First-principles data

Cs6HfS4 (space group P63mc) | r2SCAN+rVV10 | second-highest principal plasma energy divided by the highest 0.91 | integrated solar absorptance A_sol of an optically flat surface 84 % | T_vis (daylight, 10 nm thick film) 90 % | Q_LSP (−ε′/ε″) at 633 nm 0.00 | spectral reflectance at 633 nm 9 % | 633 nm reflectivity contrast between light polarizations 1 points
hexagonal gadolinium indate | r2SCAN meta-GGA (remark: without LO-TO splitting) | highest phonon wavenumber at q = 0 (without LO–TO splitting) 634 cm-1 [measured: highest zone-centre phonon = 607 cm⁻¹ (powder, Raman scattering)]
AgGa2AsSe2 (space group I-4m2) | derived from AMSET without the carriers' screening of phonons (r2SCAN's bands fitted to HSE06's, with spin-orbit coupling), and from the phonons' Boltzmann equation (r2SCAN) | maximum n-type thermoelectric figure of merit at 600 K (κL scaled from 300 K) 0.392
β-gallium sesquioxide | r2SCAN meta-GGA | r2SCAN-calculated ε_inf 3.77 [measured: electronic permittivity = 3.7 (from n squared)]
CuCo₄Ti₃ (11-20) surface (space group R-3m) | r2SCAN meta-GGA | surface energy per unit area 2.40 J/m2
SrLi₂Br₄ (space group Pnma) | r2SCAN+rVV10 | total magnetic moment per atom 0.00 μ_B/atom
Au₂Ca (space group Imma) | r2SCAN+rVV10 | volume 21.9 A^3/atom [measured: volume = 21.88 Å³/atom (diffraction)]
TcSrN₃ (space group C2/c) | G₀W₀@r2SCAN (with r2SCAN's spin-orbit coupling added) | computed minimum direct band gap (G0W0+SOC) 2.85 eV | computed G₀W₀+SOC gap difference Eg(direct) − Eg(fundamental) 0.06 eV
Al10Si2O19 (space group Pm) | Boltzmann equation in r2SCAN+rVV10 | off-diagonal share of the lattice thermal conductivity at room temperature from r2SCAN Boltzmann transport 3.90 % | r2SCAN Boltzmann-transport lattice thermal conductivity anisotropy (highest/lowest direction) at room temperature 4.96 | minimum principal component of κph(300 K) from the BTE at the r²SCAN level 6.79 W/m-K | mean relative spectral width of the phonon modes at room temperature from Boltzmann transport theory at the r²SCAN level 0.85 % | mean κ_lat at room temperature obtained by solving the phonon Boltzmann equation with r2SCAN force constants 16.11 W/m-K | average lattice thermal conductivity at room temperature for a grain size of 20 nm (r2SCAN+rVV10) 7.14 W/m-K
holmium oxysulfate (Ho₂O₂(SO₄)) (space group C2/c) | r2SCAN+rVV10 | formation energy -3.06 eV atom⁻¹
NaAg2GaF6 (space group P21/c) | r2SCAN0 | clamped-ion dielectric permittivity ε(∞) 2.32 | minimum optical phonon frequency at q = 0 46 cm-1 | top of the phonon spectrum at Γ with the LO–TO correction applied 556 cm-1
Sc3Co2In4 (space group P-6) | GGA-PBEsol | formation energy -0.42 eV atom⁻¹